We ran r2SCAN+rVV10 on TiW2Si2C5 (R3m) (+3% [0001] uniaxial strain) and found that its volume per atom is 12.0 Å³/atom. When Cs2Se2O5 (P1) is calculated with PBEsol, the volume per atom is 25.7 Å³/atom. When CaSnSSe (Pmm2) is calculated with PBEsol, the volume per atom is 24.6 Å³/atom. We ran PBEsol on In2ZnNb (P4/mmm) and found that its volume per atom is 18.4 Å³/atom. When In2TlRbCl4 (P2/m) is calculated with r²SCAN, the volume per atom is 33.7 Å³/atom. When In3Ca (Pm-3m) is calculated with r²SCAN, the volume per atom is 25.7 Å³/atom. We ran PBEsol on NiIn2SnBi (P3m1) and found that its volume per atom is 24.1 Å³/atom. When BaCd2P2 (I4/mmm) is calculated with SCAN+rVV10, the volume per atom is 24.5 Å³/atom. We ran rSCAN on AuCs2As (Cmcm) (at 8 GPa) and found that its volume per atom is 29.0 Å³/atom. When IrCo5 (C2/m) is calculated with HSE06 (remark: doubtful), the volume per atom is 12.4 Å³/atom. We ran PBEsol on orthorhombic NiTiSi (Pnma) and found that its volume per atom is 12.8 Å³/atom. In experiments on it, the volume is 13.19 Å³/atom (diffraction). When CdBeSe2 (P-4m2) (+0.5% biaxial strain parallel to (001)) is calculated with r2SCAN+D3(BJ), the volume per atom is 22.2 Å³/atom. We ran PET-OMAD-S (machine-learned potential) on Ca2MgNBi (P4/mmm) and found that its volume per atom is 20.8 Å³/atom. When calcium fluorotitanate (Fm-3m) is calculated with r²SCAN, the volume per atom is 17.5 Å³/atom. When CaTiF6 (R-3m) is measured, the volume is 16.99 Å³/atom (diffraction). When orthorhombic silicon(IV) sulfide (+3% [100] uniaxial strain) is calculated with r2SCAN+D3(BJ), the volume per atom is 24.4 Å³/atom. Experimentally, unstrained SiS2 (Ibam) has a volume of 24.65 Å³/atom (diffraction). We ran HSE06 on ordered Ga0.25Al0.75As0.25Sb0.75 (P3m1) (+1.2% [0001] uniaxial strain) and found that its volume per atom is 27.9 Å³/atom. When zinc-blende aluminium antimonide (+1% [110] uniaxial strain) is calculated with HSE06, the volume per atom is 29.5 Å³/atom. In experiments on unstrained AlSb (F-43m), the volume is 28.86 Å³/atom (diffraction). When SnSi5 (Imm2) (-4.5% uniaxial strain along [001]) is calculated with PET-OMAD-S (machine-learned potential), the volume per atom is 21.7 Å³/atom. When AlNbZr (I4/mmm) is calculated with mBEEF, the volume per atom is 19.1 Å³/atom. When ordered Ta0.5Nb0.5PtPd4 (C2/m) is calculated with r²SCAN, the volume per atom is 15.3 Å³/atom. When ordered Zr0.5Ti0.5NiGe2 (P4mm) (at 5 GPa) is calculated with r²SCAN, the volume per atom is 14.8 Å³/atom. When AgCu2Ir2 (C2/m) is calculated with PET-OMat-S (machine-learned potential), the volume per atom is 14.2 Å³/atom. We ran r2SCAN-L on ordered Cd0.5Hg0.5S0.25Se0.75 (Pm) and found that its volume per atom is 28.9 Å³/atom. When Ti2FeIr2CuGa2 (P-4m2) is calculated with HISS, the volume per atom is 13.4 Å³/atom.